Computed values

formula & symmetry & system & theory & result & experimental value \\
\hline
BaAl₅ & P6/mmm, #191 & - & isotropic Eliashberg theory in PBEsol & superconducting temperature by isotropic Eliashberg theory 0.9 K & - \\
ScAuGe & P63mc & - & DFT (r2SCAN) & plasmonic quality −ε1/ε2 at 633 nm 0.00; reflectance at 633 nm 51 %; transmittance of daylight through a film 10 nm thick 16 %; contrast of the reflectance between polarisations at 633 nm 6 points & - \\
BiF3 & R-3 & - & r2SCAN+rVV10 & volume 14.7 Å³/atom & BiF3 (Fm-3m): volume 12.09 Å³/atom (295 K, diffraction) \\
Pd₂AgH₂ & P3m1, #156 & - & DFT (r2SCAN) & coherence length without defects in r2SCAN 1780 nm; London penetration depth without defects in r2SCAN 35 nm; product of λ and the phonons' mean square energy in r2SCAN 1819 meV²; logarithmic mean energy of the phonons that couple in r2SCAN 19.8 meV & - \\
ScCoC2 & P4/nmm & - & DFT (r2SCAN) & magnetic moment 0.00 μB/atom & - \\
Ba₂Sr₄N₃H₃ & C2/m, #12 & - & DD-r2SCANH with spin-orbit coupling & calculated band gap 2.84 eV & - \\
cubic double perovskite Ba₂CaMoO₆ & - & - & hybrid DFT (HSE06) & calculated band gap 3.46 eV & - \\
Li4H & R-3m & - & DFT (r2SCAN) & phonon-limited resistivity at 300 K along the best direction in r2SCAN 10.40 μΩ cm & - \\
NaIn(CO₃)₂ & P2₁/c, #14 & - & DFT (r2SCAN) & calculated least direct gap 4.20 eV & - \\
Li₂(BH₄)Cl & I4₁/a, #88 & - & rev-vdW-DF2 & volume 9.5 Å³/atom & - \\
Cs₂LiSbS₄ & C2, #5 & - & DFT (r2SCAN) & largest longitudinal piezoelectric stress coefficient 0.17 C/m²; hydrostatic piezoelectric coefficient 2.5 pC/N; least principal strain coefficient in a field along the polar axis -4.8 pC/N & - \\
Zn₂SnSiSb₄ & I4̄, #82 & start: r²SCAN & GW (G0W0@r2SCAN) & calculated band gap 0.88 eV & - \\
K2PtTe & Cmcm & - & hybrid DFT (HSE06) & calculated least direct gap 0.74 eV & - \\
LiAuGe & F-43m & - & DFT (PBE) & density 8.16 g/cm³; energy above competing phases 78 meV/atom; cohesive energy 3.10 eV/atom; states at Fermi level 0.43 per eV per atom & - \\
Bi₄SiO₄(CO₃)₄ & I4̄2d, #122 & - & hybrid DFT (HSE06) & volume 17.6 Å³/atom & - \\
Cs₃LiAuI₅ & P1, #1 & - & r2SCAN+rVV10 & volume 41.4 Å³/atom & - \\